DFT results

At the DFT-PBEsol level, Cu4SnO5 (I4/m) shows a cell volume per atom of 10.6 Å3/atom.
At the PET-OMat-S (machine-learned potential) level, A-type Y2O3 (P-3m1) (-3.6% uniaxial strain along [1-100], other dimensions held) shows an energy relative to the unstrained structure of 14.21 meV atom⁻¹ and a tension-positive uniaxial stress of -9.379 GPa.
According to DFT-PBEsol, Sc2Ru3Co (R-3m) (remark: without LO-TO splitting) has a top zone-centre optical mode of 315 cm^-1.
Experiment gives DyRu2Si2 (I4/mmm) a = 4.131, c = 9.4 Å (diffraction). At the DFT-PBEsol level, DyRu2Si2 (I4/mmm) shows an a-axis length of 4.135 Å, a unit-cell edge length c of 9.512 Å, a mass per unit volume of 8.592 g cm⁻³ and an average nearest-neighbor distance of 2.516 Å.